First-principles data

HSE06 hybrid DFT gives a neutral Ge interstitial in Ge5Si7 in P2 (48-atom cell) a calculated largest energy gap near the Fermi level of 0.687 eV and a calculated E<sub>gap</sub> (HOMO-LUMO) of 0.000 eV. HSE06 hybrid DFT predicts that MgCd<sub>2</sub>Zn<sub>3</sub>S<sub>6</sub> in P3m1, #156 has a calculated largest energy gap near the Fermi level of 2.579 eV and a calculated E<sub>gap</sub> (HOMO-LUMO) of 2.579 eV. HSE06 hybrid DFT gives Ag substituting for Cu in stannite Cu2CdGeSe4 in I-42m (1 in 8) a calculated largest energy gap near the Fermi level of 0.912 eV and a calculated E<sub>gap</sub> (HOMO-LUMO) of 0.912 eV. Measurements on undoped Cu2CdGeSe4 (α, stannite type, I-42m) find a band gap of 1.2 eV. HSE06 hybrid DFT predicts that In substituting for Zn in MgZn2O3 in I4/mmm (1 in 10) has a calculated largest energy gap near the Fermi level of 2.684 eV and a calculated E<sub>gap</sub> (HOMO-LUMO) of 0.000 eV. Experiment gives MgZn2O3 (alloy, P63mc) a band gap of 3.99 eV (film, optical transmission). r2SCAN+rVV10 gives a neutral H interstitial defect (H<sub>i</sub>) in MnCr<sub>2</sub>GeS<sub>6</sub> in R3, #146 (30-site supercell) a calculated largest energy gap near the Fermi level of 0.273 eV and a calculated E<sub>gap</sub> (HOMO-LUMO) of 0.000 eV. HSE06 hybrid DFT predicts that a substitutional Rh impurity at the Cu site (Rh<sub>Cu</sub>) (site 2 of 2) in kesterite copper zinc tin selenide (1 out of 10) (remark: doubtful: this method may have relaxed the cell to another structure than the given one) has a calculated largest energy gap near the Fermi level of 0.623 eV and a calculated E<sub>gap</sub> (HOMO-LUMO) of 0.623 eV. Measurements on undoped Cu2ZnSnSe4 (I-4) find a band gap of 1.0 eV (direct). r2SCAN meta-GGA predicts that the neutral Ag self-interstitial (Ag<sub>i</sub>) in Na<sub>2</sub>AgP in Cmcm, #63 (32-site supercell) has a calculated largest energy gap near the Fermi level of 0.966 eV and a calculated E<sub>gap</sub> (HOMO-LUMO) of 0.000 eV. HSE06 hybrid DFT predicts that a neutral Al vacancy (V<sub>Al</sub>) (site 3 of 3) in InAl<sub>3</sub>P<sub>3</sub>As in Pmm2, #25 (32-site supercell) (remark: doubtful: the moment doesn't fit the electron count, so bands are partly filled on this k-mesh) has a calculated largest energy gap near the Fermi level of 1.058 eV, a calculated E<sub>gap</sub> (HOMO-LUMO) of 0.000 eV, a total spin magnetic moment of the cell of 2 μ_B and a largest single-site spin moment (m<sub>max</sub>) of 0.432 μ_B. LDA+U gives Fe substituting for Mo in wolframite-type MgMoO4 in P2/c (1 in 4) a calculated largest energy gap near the Fermi level of 1.604 eV and a calculated E<sub>gap</sub> (HOMO-LUMO) of 0.000 eV. In experiments on undoped MgMoO4 (C2/m), the band gap is 4.97 eV (single crystal, optical absorption edge). HSE06 hybrid DFT predicts that a substitutional B impurity at the Cu site in chalcopyrite copper gallium selenide (substituted fraction x = 1/8) has a calculated largest energy gap near the Fermi level of 0.816 eV and a calculated E<sub>gap</sub> (HOMO-LUMO) of 0.000 eV. In the lab, undoped CuGaSe2 (chalcopyrite, I-42d) shows a band gap of 1.7 eV (direct). mTASK predicts that a neutral Si vacancy (V<sub>Si</sub>) in K<sub>3</sub>SiTe<sub>3</sub> in C2/m, #12 (28-site supercell) has a calculated largest energy gap near the Fermi level of 1.417 eV and a calculated E<sub>gap</sub> (HOMO-LUMO) of 1.417 eV. HISS gives a substitutional Sb impurity at the S site (Sb<sub>S</sub>) (site 2 of 3) in indium sulphide in P1, #1 (1 out of 21) (remark: doubtful) a calculated largest energy gap near the Fermi level of 0.962 eV. Experiment gives undoped In2S3 (I41/amd) a band gap of 2.12 eV (powder, optical characterisation). BLYP predicts that a substitutional P impurity at the O site (P<sub>O</sub>) (site 2 of 3) in ScAu<sub>3</sub>O<sub>6</sub> in P-1, #2 (x_P = 16.7%) has a calculated largest energy gap near the Fermi level of 1.643 eV and a calculated E<sub>gap</sub> (HOMO-LUMO) of 0.000 eV. N12-SX gives Au3TaSe4 in P-43m a calculated largest energy gap near the Fermi level of 1.127 eV and a calculated E<sub>gap</sub> (HOMO-LUMO) of 1.127 eV. r2SCAN meta-GGA predicts that a substitutional Rh impurity at the Sc site (Rh<sub>Sc</sub>) in B1 scandium mononitride (1 out of 27) has a calculated largest energy gap near the Fermi level of 0.708 eV and a calculated E<sub>gap</sub> (HOMO-LUMO) of 0.708 eV. In the lab, undoped ScN (Fm-3m) shows a band gap of 0.9 eV. r2SCAN+rVV10 gives a neutral Pb vacancy (V<sub>Pb</sub>) (site 2 of 3) in Pb<sub>3</sub>SnSeTe<sub>3</sub> in Pmm2, #25 (32-site supercell) a calculated largest energy gap near the Fermi level of 0.388 eV and a calculated E<sub>gap</sub> (HOMO-LUMO) of 0.000 eV.